DFT results

AuSnAs (R3m, No. 160) by r2SCAN (remark: without LO-TO splitting) => top optical phonon 270 cm-1
YbCo2 (Fd-3m) by SevenNet-0 (machine-learned potential) (remark: without LO-TO splitting) => top optical phonon 199 cm-1
GaTaO4 (gallium tantalate) (C2/m, No. 12) by r2SCAN (remark: without LO-TO splitting) => top optical phonon 938 cm-1
LaRhTe (F-43m, No. 216) by LDA (remark: without LO-TO splitting) => top optical phonon 161 cm-1
Ca2CuN2 (I4/mmm) by PET-MAD-S 1.6 (machine-learned potential) (remark: without LO-TO splitting) => top optical phonon 679 cm-1
HgF (I4/mmm), at 2 GPa by LDA+SOC (remark: without LO-TO splitting) => top optical phonon 352 cm-1
ScSeCl (Pmmn) by rVV10 (remark: without LO-TO splitting) => top optical phonon 306 cm-1
tetragonal molybdenum dioxide by MACE-MPA-0 (machine-learned potential) (remark: without LO-TO splitting) => top optical phonon 602 cm-1; vs lab value: MoO2 (monoclinic, P21/c): highest zone-centre phonon = 740 cm⁻¹ (film, Raman spectroscopy)
Ba4SiGeTe4Se4 (Pm) by PBEsol (remark: without LO-TO splitting) => top optical phonon 408 cm-1
SrCaAuSb (F-43m, No. 216), +1.5% uniaxial strain along [100], other dimensions held by HSE06 (remark: without LO-TO splitting) => top optical phonon 148 cm-1
As2Se3 (arsenic triselenide) (Pnma, No. 62) by r2SCAN+rVV10 (remark: without LO-TO splitting) => top optical phonon 279 cm-1
Y2NBi (P4/nmm, No. 129), +2% biaxial strain in the (110) plane by HSE06 (remark: without LO-TO splitting) => top optical phonon 496 cm-1
InAl3N2As2 (Cm), on the lattice of GaAl3N2As2 by r2SCAN (remark: without LO-TO splitting) => top optical phonon 587 cm-1
zinc-blende boron phosphide (F-43m, No. 216), -0.8% uniaxial strain along [001] by PBEsol (remark: without LO-TO splitting) => top optical phonon 815 cm-1; vs lab value: unstrained BP (zinc blende, F-43m): highest zone-centre phonon = 794 cm⁻¹ (300 K, Raman scattering)
Ba4SiGeO8 (Pmn2_1, No. 31), at 4 GPa by PBEsol (remark: without LO-TO splitting) => top optical phonon 910 cm-1
CuYTe2 (I-42d, No. 122), on the lattice of CuInTe2 by PBEsol (remark: without LO-TO splitting) => top optical phonon 207 cm-1
TiTaCu (P4/nmm, No. 129) by GAM (remark: without LO-TO splitting) => top optical phonon 263 cm-1
lonsdaleite germanium, +2.4% biaxial strain in the (11-20) plane, other dimensions held by optB88-vdW (remark: without LO-TO splitting) => top optical phonon 259 cm-1; vs lab value: unstrained Ge (4-layer polytype, P63/mmc): highest zone-centre phonon = 299 cm⁻¹ (powder, Raman)
Y6AlGaN2 (Fm-3m, No. 225), +4.5% shear strain between [110] and [001] by HSE06 (remark: without LO-TO splitting) => top optical phonon 441 cm-1
LaLuY2O6 (Pm, No. 6), +1% uniaxial strain along [100] by r2SCAN (remark: without LO-TO splitting) => top optical phonon 585 cm-1
MnIrCoGe (F-43m, No. 216) by LDA (remark: without LO-TO splitting) => top optical phonon 249 cm-1
Be4CdTe5 (I-4m2, No. 119), +1.6% uniaxial strain along [001], other dimensions held by PET-OMat-S (machine-learned potential) (remark: without LO-TO splitting) => top optical phonon 498 cm-1
Cu2SnSb (R-3m, No. 166) by r2SCAN (remark: doubtful: it relaxed to a cell whose proportions differ from the given one's by over 8%; without LO-TO splitting) => top optical phonon 158 cm-1
Lu3HfPd4 (Cm, No. 8) by r2SCAN (remark: without LO-TO splitting) => top optical phonon 162 cm-1